[r²SCAN] WTe2, sheet: theoretical VBM–CBM gap = 1.31 eV
[PBE+D3(BJ)] 1T-PtSe2 (P-3m1), sheet, 5 layers: cleavage energy E_cl = 0.75 J/m2
[GGA-PBEsol] (010)-oriented ZrPtSi₂ surface (Pmc2₁, no. 26), 6.9 Å thick: vacuum work function = 3.07 eV
[HSEsol] InGaAsBi (R3m): theoretical VBM–CBM gap = 0.00 eV
[MS2] W₃VS₄Se₄ (P6̄m2, no. 187), iodine substitutional on selenium (site 2 of 2), 25% I substitution: electronic density of states near the Fermi level (within about 0.4 eV) = 0.264 states/eV per atom, spin polarization near E_F = -20.72 %, net μ_spin per cell = 0.816 μ_B, highest spin magnetic moment among all atomic sites = 0.772 μ_B
[GGA-PBEsol] alpha-lithium gallium oxide: E_f = -2.08 eV per atom
[r²SCAN] NaNO₂ (sodium nitrite) (Imm2, no. 44), (110) surface, 12.1 Å thick: surface energy per unit area = 0.17 J/m2
[PBE+rVV10L] VWSi4 (Cmmm), (010) surface, 3.9 Å film: vacuum work function = 4.42 eV
[LDA] rock-salt PbTe (Fm-3m), (001) surface, 19.3 Å film: VBM depth below vacuum = 4.93 eV [experiment: PbTe (Fm-3m): ionisation energy 5 eV (photoemission threshold)]
[AM05] CsCl-type LiHg: volume per atom = 17.7 Å³/atom [experiment: volume 17.76 Å³/atom (diffraction)]
[PBE+D3(BJ)] HfZrS₄ (C2/m, no. 12), 2D slab, 2-layer: VBM depth below vacuum = 6.34 eV
[revTPSS] In2GaAsSb2 (Imm2) (remark: doubtful: it includes the strain energy of another functional's geometry): E_f = -0.07 eV per atom